trigonal CuPbF₆ (space group P3)
functional: SevenNet-0 (machine-learned potential)
remark: doubtful: it relaxed to a cell whose proportions differ from the given one's by over 8%
shear modulus (Hill average): 16.20 GPa
Young's modulus (Hill average): 37.28 GPa
highest zone-centre vibration of the computed cell: 451.2 cm⁻¹
energy relative to the R-3 order: 20.79 meV/atom
Poisson's ratio (Hill average): 0.151
longitudinal speed of sound in a polycrystal: 2.816 km/s

RbLiMoO4 (space group P31c), +1% biaxial strain in the (0001) plane
functional: HSE06 hybrid DFT
remark: doubtful
mean electron effective mass: 4.02 electron masses

monoclinic Sn₂Sb₂Te₃S₂ (space group Cm), (100) biaxial strain, ε = -3%
functional: PET-MAD-S 1.6 (machine-learned potential)
volume: 30.4 Å³ per atom

ScCoC (space group P42/mmc), spins alternating (110) planes
functional: DFT-LDA
calculated band gap: 0.00 eV

orthorhombic ordered CoGe₀.₅Si₀.₅ (space group Pmma), constrained to the Pt₂GeSi lattice
functional: DFT (PBEsol)
density of states within about 0.2 eV of the Fermi level: 1.395 states/eV per atom
spin polarisation near the Fermi level: -80.06 %
largest spin moment on one atom: 0.783 μB

Ti5Pt4Au (space group P4/mmm)
functional: EAM (force field)
shear modulus (Hill average): 31.75 GPa
Young's modulus (Hill average): 88.80 GPa
elastic constant C11: 197.3 GPa
elastic constant C12: 96.24 GPa
elastic constant C13: 137.3 GPa
elastic constant C33: 181.8 GPa

monoclinic PtSi₂O₄ (space group P2₁/c), -2% [100] uniaxial strain
functional: rev-vdW-DF2
calculated band gap: 0.81 eV

In2Te3 (space group Cmc21), +1% biaxial strain in the (001) plane
functional: HSE06+D3
volume: 34.7 Å³ per atom
measured: unstrained In2Te3 (F-43m): volume 35.18 Å³/atom (diffraction)

monoclinic C₅H₁₃Cl₃N₂Cd (space group P2₁)
functional: optB88-vdW
mean electron effective mass: 1.30 electron masses

monoclinic TaWS₅ (space group C2/c), P = 3 GPa
functional: DFT (PBEsol)
volume: 20.4 Å³ per atom

KNbO3 (space group Pm-3m), at 16 GPa
functional: WC
mean electron effective mass: 0.36 electron masses

rhombohedral SrMg₂Au₂Al₂ (space group R3̄m)
functional: PET-OMat-S (machine-learned potential)
elastic constant C44: 20.14 GPa
Poisson's ratio (Hill average): 0.291
longitudinal speed of sound in a polycrystal: 3.704 km/s
transverse speed of sound in a polycrystal: 2.010 km/s
elastic Debye temperature: 235.6 K